Simulation summary

- monoclinic TlTeS3 in No. 12: r²SCAN + SOC Eg (r2SCAN+SOC) 0.52 eV
- monoclinic Sr3ZnSi2 in No. 14: r²SCAN + SOC Eg (r2SCAN+SOC) 0.82 eV
- stillwellite-type calcium borophosphate: r²SCAN + SOC Eg (r2SCAN+SOC) 6.22 eV
- Sr3CaSb2S in Immm: r²SCAN + SOC Eg (r2SCAN+SOC) 1.04 eV
- cubic Cs2NaYAt6 in No. 225: r²SCAN + SOC Eg (r2SCAN+SOC) 2.54 eV
- triclinic iodine trichloride (ICl3) in No. 2: r²SCAN + SOC Eg (r2SCAN+SOC) 1.75 eV
- monoclinic SrCa3Hf4O12 in No. 6: r²SCAN + SOC Eg (r2SCAN+SOC) 4.89 eV
- Na4OI2 in I4/mmm: r²SCAN + SOC Eg (r2SCAN+SOC) 2.98 eV
- monoclinic Cs2NaTlI4 in No. 10: r²SCAN + SOC Eg (r2SCAN+SOC) 3.31 eV
- monoclinic PbIn2ThTe4 in No. 10: r²SCAN + SOC Eg (r2SCAN+SOC) 0.29 eV
- orthorhombic Sr2InGaS5 in No. 36: r²SCAN + SOC Eg (r2SCAN+SOC) 2.22 eV
- half-Heusler ZrNiSn in F-43m: r²SCAN + SOC Eg (r2SCAN+SOC) 0.61 eV; vs expt.: band gap = 0.46 eV (activation of high-temperature resistivity)
- orthorhombic K2GaB5O10·4H2O in No. 20: r²SCAN + SOC Eg (r2SCAN+SOC) 5.53 eV
- InRhBr6 in C2: r²SCAN + SOC Eg (r2SCAN+SOC) 1.76 eV
- monoclinic C16H16ClNO2S2 in No. 7: r²SCAN + SOC Eg (r2SCAN+SOC) 2.12 eV
- rhombohedral lithium zirconium phosphate: r²SCAN + SOC Eg (r2SCAN+SOC) 4.92 eV
- C8H11N5O3 in P-1: r²SCAN + SOC Eg (r2SCAN+SOC) 3.43 eV
- monoclinic NH4NaLi2(SO4)2 in No. 5: r²SCAN + SOC Eg (r2SCAN+SOC) 5.96 eV
- hexagonal Ba3Rh2MoO9 in No. 194: r²SCAN + SOC Eg (r2SCAN+SOC) 1.41 eV
- hexagonal WMo2Se6 in No. 187: r²SCAN + SOC Eg (r2SCAN+SOC) 1.04 eV
- trigonal Ra3In2MoO9 in No. 164: r²SCAN + SOC Eg (r2SCAN+SOC) 1.98 eV
- chalcopyrite magnesium silicon arsenide: r²SCAN + SOC Eg (r2SCAN+SOC) 1.48 eV; vs expt.: band gap = 1.83 eV
- monoclinic CaSn(PO4)2 in No. 12: r²SCAN + SOC Eg (r2SCAN+SOC) 4.36 eV
- C12H30Cl3CoN6 in R-3: r²SCAN + SOC Eg (r2SCAN+SOC) 2.56 eV